Simulation summary

Compound  Space group  System  Functional  Remark  Calculated band gap [eV]  experiment
CaCu2SiO4  I-42m  -  HSE  doubtful: it relaxed to a cell whose proportions differ from the given one's by over 8%  2.06  -
zincblende MgTe  -  +2% uniaxial strain along [110], other dimensions held  HSE  -  3.10  unstrained MgTe (F-43m): band gap 3.5 eV (quoted in the Experimental column of Table 1)
Ba2LaRuO6  R-3  -  optB88-vdW  not the ground state  0.18  -
inverse perovskite Ca3SnO  -  -  HSE  -  0.38  -